DFT results

r2SCAN gives chalcopyrite CdGeP2 a volume of 22 Å³/atom. Measurements on it find a volume of 22.15 Å³/atom (diffraction).
vdW-DF-cx gives Mn2FePb (#123) a volume of 15 Å³/atom.
PBEsol predicts that Cd3ZnSe4 (P3m1) has a volume of 27 Å³/atom.
r2SCAN gives MnSnF6 (R-3) (remark: not the ground state; doubtful: two programs disagree under PBEsol) a volume of 14 Å³/atom. In the lab, it shows a volume of 14.93 Å³/atom (diffraction).
MACE-MPA-0+D3(BJ) (machine-learned potential) gives Fe2P-type BaCl2 a volume of 29 Å³/atom. When BaCl2 (Fm-3m) is measured, the volume is 32.95 Å³/atom (diffraction).
r2SCAN predicts that Ga4Al3NSb6 (R3m) has a volume of 26 Å³/atom.
PET-OMat-S (machine-learned potential) gives Cu2In (#129) a volume of 16 Å³/atom.
r2SCAN predicts that HgCd3O4 (#47) (+3% [010] uniaxial strain) has a volume of 13 Å³/atom.